Simulation summary

With r2SCANh, we obtain for Sr3Ge2O7 (space group I4/mmm) a magnetic moment of 0.0 μB/atom. Calculations on RaMnPF (space group P4/nmm) with HSE06 yield a birefringence at 248 nm from the HSE06 band structure of 0.275 and a n(248 nm, HSE06) of 2.18. With r2SCAN, for the best-conducting or the mean polarisation, we obtain for Na2ZnIn3 intermetallic (space group R-3m) a first plasmon energy Ep (best-conducting or mean polarisation) of 10.68 eV. When Rh2MoO6 (P42/mnm) is measured, the volume is 10.68 Å³/atom (diffraction). With r2SCAN, we obtain for rhodium molybdenum oxide (Rh2MoO6) (space group P42/mnm) a cell volume per atom of 11 Å³/atom. With r2SCAN+rVV10, we obtain for spinel zinc indate (space group Fd-3m) an E_f of -1.8 eV atom⁻¹. Calculations on sodium hafnium nitride (NaHf4N5) (space group Immm) with phonons alone in PBEsol, at 300 K yield an electron mean free path at room temperature of 5.4 nm. Calculations on BaCu(AsO4)F (space group P212121) (temperature: 300) with HSE06 (remark: without scattering by spins) yield a κL along the highest-κL direction (BTE, HSE06, 300 K) of 1.13 W/(m K), a directionally averaged lattice thermal conductivity κL of the isotopically pure crystal at room temperature from the HSE06 phonon BTE of 1.02 W/(m K), a κL along a at room temperature (HSE06, BTE) of 0.79 W/(m K), a b-axis lattice thermal conductivity at room temperature (HSE06, phonon BTE) of 1.12 W/(m K) and a HSE06 κph(300 K) along the crystallographic c axis from the Peierls–Boltzmann equation of 1.13 W/(m K). With r2SCAN, we obtain for scandium titanium oxide (Sc2TiO5) (space group Cmc21) a low-frequency dielectric constant of 19.